Calculated properties

SrZrO3 (SZO) [No. 127]; DFT (r2SCAN); mean atomic volume 14 Å^3/atom; vs observed: SrZrO3 (Pnma): volume 13.79 Å³/atom (diffraction)
rhombohedral antimony(III) telluride [No. 166]; r²SCAN+D4; mean atomic volume 34 Å^3/atom; vs observed: volume 31.24 Å³/atom (diffraction)
AcCuMgS3 [No. 11]; HSEsol; mean atomic volume 21 Å^3/atom
MnCl2 (manganese chloride) [No. 122]; r²SCAN+U; mean atomic volume 28 Å^3/atom
Cs2MnI4 [P21/m]; DFT-PBE; mean atomic volume 52 Å^3/atom
MgZn2-type ScFe2; DFT-PBE; mean atomic volume 14 Å^3/atom; vs observed: ScFe2 (Fd-3m): volume 14.53 Å³/atom (diffraction)
Fe2ON [No. 8]; r²SCAN+rVV10; mean atomic volume 11 Å^3/atom
Pt3Ga [I-4]; DFT (r2SCAN); mean atomic volume 15 Å^3/atom; vs observed: Pt3Ga (P4/mbm): volume 14.76 Å³/atom (diffraction)
CsZnScSe3 [Cmcm]; r²SCAN+rVV10; mean atomic volume 27 Å^3/atom
La3ZrSb5 [No. 193]; DFT-PBE; mean atomic volume 29 Å^3/atom
Na8Cd3S7 [No. 146]; DFT (r2SCAN); mean atomic volume 24 Å^3/atom
ordered InSb0.25As0.75 [No. 215]; DFT (r2SCAN); mean atomic volume 30 Å^3/atom